First-principles data

1. SrBi2O6 [P-31m]: r²SCAN volume 16.1 Å³ per atom [observed: volume = 15.77 Å³/atom (diffraction)]